Calculated properties

Calculations on a (0001) film of MgAg3 (about 7 Å thick, with Zn for the outermost Ag) with HISS yield a calculated band gap of 0.00 eV.

With HSE12, we obtain for the (100) surface of Y5CS5 (C2/m) (11.5 Å film) a calculated band gap of 0.00 eV.

Calculations on Ta6SnPb (F4132) with BEEF-vdW yield a calculated band gap of 0.00 eV.

Calculations on a (11-20)-oriented surface of Mo3Ta4 (R3m, no. 160) (film 9.1 angstroms in thickness) with r2SCAN yield a calculated band gap of 0.00 eV.

With vdW-DF3-opt1, we obtain for a (0001)-oriented surface of Cu3In2 (P-3m1, no. 164) (film 10.8 angstroms in thickness) a calculated band gap of 0.00 eV.

With HSE12s, we obtain for a (110)-oriented surface of Ni2PdSn4 (C2/m, no. 12) (film 11.6 angstroms in thickness) a calculated band gap of 0.00 eV.

Calculations on a (100)-oriented surface of Al2AuZr2 (P4/mbm, no. 127) (film 9.8 angstroms in thickness) with HSE06 yield a calculated band gap of 0.00 eV.

With HSE06, we obtain for a (100)-oriented surface of GeLa2S5 (Pbam, no. 55) (film 3.9 angstroms in thickness) a calculated band gap of 1.48 eV.

Calculations on a (010)-oriented surface of AlInSi2Sr3 (Imm2, no. 44) (film 9.5 angstroms in thickness) with HSE12 yield a calculated band gap of 0.00 eV.

With HISS, we obtain for a (100)-oriented surface of AgCs3F4 (Immm, no. 71) (film 8.1 angstroms in thickness) a calculated band gap of 4.18 eV.

With HSE06, we obtain for HfMo2Nb6 (C2/m, no. 12) a calculated band gap of 0.00 eV.

With vdW-DF3-opt2, we obtain for a (100)-oriented surface of Al4CoNi2 (C2/m, no. 12) (film 13.1 angstroms in thickness) a calculated band gap of 0.00 eV.

Calculations on a two-dimensional structure of AgO3Se (P21/m, no. 11) (2L) with HSE06+D3(BJ) yield a calculated band gap of 0.00 eV.

With TASK, we obtain for Ge4La3Pd2 (C2/m, no. 12) a calculated band gap of 0.00 eV.

Calculations on CoF3Na (Pnma, no. 62) with HSE06 (remark: not the ground state) yield a calculated band gap of 4.55 eV.

Calculations on AuBS2 (P21, no. 4) with r2SCAN yield a calculated band gap of 0.98 eV.

With HSE06, we obtain for a (11-20)-oriented surface of MoP4TaW2 (P-6m2, no. 187) (film 6.5 angstroms in thickness) a calculated band gap of 0.00 eV.

With HSE06, we obtain for Al3Au3S5Se (Cm, no. 8) a calculated band gap of 2.38 eV.

Calculations on Ag3Cl4Li (I-42m, no. 121) with HSE06 yield a calculated band gap of 3.42 eV.

With PBEsol, we obtain for a (100)-oriented surface of Pb4Se2SnTe3 (I4mm, no. 107) (film 8.9 angstroms in thickness) a calculated band gap of 0.41 eV.

With r2SCAN, we obtain for a (11-20)-oriented surface of Au3Ba2 (R-3m, no. 166) (film 11.9 angstroms in thickness) a calculated band gap of 0.00 eV.

Calculations on Cu2Se4W (P-42m, no. 111) with DD-RSH-CAM yield a calculated band gap of 1.92 eV.

With HSE06, we obtain for BaS4Sr3Te4Zr2 (Amm2, no. 38) a calculated band gap of 0.60 eV.

Experiment gives bulk PbSe0.5Te0.5 (alloy, Fm-3m) a band gap of 0.3 eV (300 K, optical gap). With HSE06, we obtain for the (101) surface of Pb2SeTe (P4/nmm) (8.4 Å film) a calculated band gap of 1.02 eV.

Calculations on BiSc2Se (C2/m, no. 12) with HSE06 yield a calculated band gap of 0.00 eV.

With HSE03, we obtain for a (11-20)-oriented surface of Ni2TeY2 (P-6m2, no. 187) (film 6.0 angstroms in thickness) a calculated band gap of 0.00 eV.

With HSE06, we obtain for the (110) surface of SrCaAuAg (F-43m) (7.9 Å film) a calculated band gap of 0.00 eV.

Calculations on AsCu2SbSr (P4/nmm, no. 129) with r²SCAN+SOC yield a calculated band gap of 0.00 eV.

Calculations on BeZnTe2 (Cm) with PBEsol yield a calculated band gap of 1.69 eV.

With M06-HF, we obtain for FNa3Te (Pm-3m, no. 221) a calculated band gap of 7.81 eV.

With HSE06, we obtain for a (110)-oriented surface of VW8 (I4/mmm, no. 139) (film 6.6 angstroms in thickness) a calculated band gap of 0.00 eV.

Calculations on a (100)-oriented surface of Au2CaSi2 (I4/mmm, no. 139) (film 12.9 angstroms in thickness) with HSE12+SOC yield a calculated band gap of 0.00 eV.